antifluorite rubidium(I) oxide; LAK; unit cell dimension a: 6.764 Å [observed: a = 6.742 Å (cubic)]
CePt (space group Cmcm); HSE06; unit cell dimension a: 3.929 Å; cell parameter along the b axis: 10.949 Å; c lattice constant: 4.571 Å [observed: a = 3.884, b = 10.845, c = 4.516 Å (diffraction, on the paper's own axes)]
KV2O4(IO3)3 (space group Ima2); HSE06; unit cell dimension a: 13.723 Å; cell parameter along the b axis: 10.465 Å; c lattice constant: 8.224 Å [observed: a = 14.136, b = 10.201, c = 8.064 Å (293 K, diffraction, on the paper's own axes)]
zirconium dodecaboride (ZrB12) (space group Fm-3m); PBE+D3; unit cell dimension a: 7.344 Å [observed: a = 7.408 Å]
Heusler Pd2ZrAl (space group Fm-3m); r²SCAN+D4; unit cell dimension a: 6.408 Å [observed: a = 6.394 Å (polycrystal, powder X-ray diffraction)]
orthorhombic cupric telluride; revTPSS; unit cell dimension a: 3.168 Å; cell parameter along the b axis: 3.937 Å; c lattice constant: 7.137 Å [observed: a = 3.149, b = 4.086, c = 6.946 Å (on the paper's own axes)]
L21 Ni2TiSn; PBE; unit cell dimension a: 6.124 Å [observed: a = 6.089 Å (diffraction)]
ZnB12O14(OH)10 (space group P2_1/c); LDA (remark: it relaxed far from the starting structure); unit cell dimension a: 11.202 Å; cell parameter along the b axis: 8.455 Å; c lattice constant: 8.538 Å; β: 102.00 degrees
cotunnite (PbCl2) (space group Pnma); PBE; unit cell dimension a: 7.801 Å; c lattice constant: 9.475 Å [observed: a = 7.605 Å (compiled crystal data, on the paper's own axes)]
Cu2Sb (space group P4/nmm); rev-vdW-DF2; unit cell dimension a: 4.009 Å; c lattice constant: 6.134 Å [observed: a = 3.99, c = 6.09 Å (Cu2Sb type)]
K3YF6 (space group P21/c); MS2; unit cell dimension a: 6.305 Å; cell parameter along the b axis: 6.571 Å; c lattice constant: 10.875 Å; β: 124.25 degrees [observed: a = 6.338, b = 6.543 Å (single crystal, single-crystal X-ray diffraction, on the paper's own axes)]
europium hexaboride (EuB6) (space group Pm-3m); r²SCAN0; unit cell dimension a: 4.166 Å [observed: a = 4.185 Å (cubic)]
aluminium nitride (AlN) (space group F-43m); vdW-DF3-opt2; unit cell dimension a: 4.386 Å [observed: a = 4.373 Å (zincblende)]
CsLu7Se11 (space group Cmce); PBEsol; unit cell dimension a: 15.792 Å; cell parameter along the b axis: 13.763 Å; c lattice constant: 19.408 Å [observed: a = 15.849, b = 13.858, c = 19.509 Å (293 K, diffraction, on the paper's own axes)]
Th3P4-type La3S4; vdW-DF2; unit cell dimension a: 9.003 Å [observed: a = 8.748 Å (Th3P4 type)]
AlB2-type YB2 (space group P6/mmm); B3LYP; unit cell dimension a: 3.306 Å; c lattice constant: 3.884 Å [observed: a = 3.304, c = 3.846 Å (diffraction)]
tungsten tetrachloride oxide (WOCl4) (space group I4); BEEF-vdW; unit cell dimension a: 8.969 Å; c lattice constant: 4.058 Å [observed: a = 8.48, c = 3.99 Å]
PbBi2S4 (space group Pnma); LAK (remark: it relaxed far from the starting structure); unit cell dimension a: 12.673 Å; cell parameter along the b axis: 4.119 Å; c lattice constant: 15.105 Å [observed: a = 11.802, b = 4.076, c = 14.569 Å (diffraction, on the paper's own axes)]
akimotoite (MgSiO3) (space group R-3); r2SCAN; unit cell dimension a: 4.731 Å; c lattice constant: 13.562 Å [observed: a = 4.746, c = 13.511 Å (akimotoite (ilmenite type), 298 K, X-ray diffraction)]
Th3P4-type Nd3Te4; revPBE+D3; unit cell dimension a: 9.361 Å [observed: a = 9.43 Å (diffraction)]
HoFeO3 (space group Pnma); PBEsol; unit cell dimension a: 5.592 Å; cell parameter along the b axis: 7.483 Å; c lattice constant: 5.178 Å [observed: a = 5.591, b = 7.602, c = 5.278 Å (diffraction, on the paper's own axes)]
aluminium tungstate (Al2W3O12) (space group Pbcn); RPBE; unit cell dimension a: 12.991 Å; cell parameter along the b axis: 9.256 Å; c lattice constant: 9.331 Å
strontium metatantalate (SrTa2O6) (space group Pnma); MS2; unit cell dimension a: 11.021 Å; cell parameter along the b axis: 7.630 Å; c lattice constant: 5.618 Å [observed: a = 11.013, b = 7.632, c = 5.621 Å (diffraction, on the paper's own axes)]
marcasite-type osmium diphosphide; r²SCAN+D4; unit cell dimension a: 5.090 Å; cell parameter along the b axis: 5.895 Å; c lattice constant: 2.931 Å [observed: a = 5.101, b = 5.902, c = 2.918 Å (diffraction, on the paper's own axes)]